C9H10N2OS (P21): calculated and measured properties

### Volume
| source | value | notes |
|---|---|---|
| r²SCAN+rVV10 | 9.8 Å³/atom | calculated |
| expt. | 10.15 Å³/atom | 100 K, diffraction |